Computed values

compound, symmetry, case, method, remark, result, experimental value
monoclinic Ba4AsSe2Br, P2/m, on the lattice of Ba4AsSe2Cl, HSE06, without LO-TO splitting, ω_max(Γ) 144 1/cm, -
rhombohedral SnNiO3, R-3, "-2.25% uniaxial strain along [11-20], other dimensions held", r²SCAN, without LO-TO splitting, ω_max(Γ) 649 1/cm, -
cubic InPdHfMg, F-43m, -, r²SCAN, -, ρ_calc 9.266 g/cm³; nearest-neighbor distance averaged over all atoms 2.911 Å; cell parameter a 6.724 Å; average Hf-site bond length (8 nearest neighbors) 2.911 Å, -
CaCu2Ga3, P6/mmm, -, PBEsol, -, mean atomic volume 16.3 Å³ per atom, -
CuInO2, C2/m, -, LDA, -, mean atomic volume 13.2 Å³ per atom, CuInO2 (R-3m): volume = 13.60 Å³/atom (diffraction)
tetragonal InSr2Ba, I4/mmm, -, r²SCAN+SOC, -, "near-Fermi-level density of states (DOS, window half-width ≈ 0.2 eV) 0.818 states/eV per atom", -
monoclinic Sn2Zn2Sb3P, C2, -, r²SCAN, -, mean P–neighbor distance (4 nearest neighbors) 2.474 Å; mean Sb–neighbor distance (4 nearest neighbors) 2.736 Å, -
Rb2CaCd2Te4, C2/m, -, LDA, doubtful: it includes the strain energy of another functional's geometry, E_form -0.92 eV/atom, -
cubic IrTaGe, F-43m, -, PET-OMAD-S (machine-learned potential), -, mean atomic volume 17.7 Å³ per atom, -
orthorhombic GaAlPSb, Pmc21, -, LDA, -, mean atomic volume 23.7 Å³ per atom, -
tetragonal GaCu2BS4, I-4, -, PBEsol, -, minimum optical phonon frequency ω_min at the Γ point (imaginary modes negative) 88.62 1/cm; average high-frequency dielectric constant 8.588; mean long-wavelength refractive index 2.931, -
rhombohedral PdRhO2, R-3m, -, AM05, -, "near-Fermi-level density of states (DOS, window half-width ≈ 0.2 eV) 0.169 states/eV per atom; avg. Fermi velocity vF 5.186 10⁵ m/s", -
orthorhombic Hf2ZrCN2, Imm2, -, PBEsol, -, bulk modulus B 266 GPa, -
monoclinic HgBeS2, Cm, -0.75% biaxial strain in the (001) plane, PBEsol, without LO-TO splitting, ω_max(Γ) 562 1/cm, -
MAX-phase GaNb2C, -, -, HISS, doubtful: it includes the strain energy of another functional's geometry, ΔE relative to R3m -4.25 meV/atom, -
Nb3Au2, I4/mmm, -1.5% uniaxial strain along [100], PBEsol, -, computed bandgap energy 0.00 eV, -